{"formula": "ScFeSb", "sg": "P6₃mc", "case": "in the ferromagnetic phase", "xc": "HSE06 hybrid DFT", "net magnetization [μ_B/atom]": 0.68}
{"formula": "zinc-blende gallium nitride", "case": "-0.8% uniaxial strain parallel to [110]", "xc": "DFT (PBEsol)", "average volume per atom [Å3/atom]": 11.3, "expt.": "unstrained GaN (P63mc): volume = 11.52 Å³/atom (diffraction)"}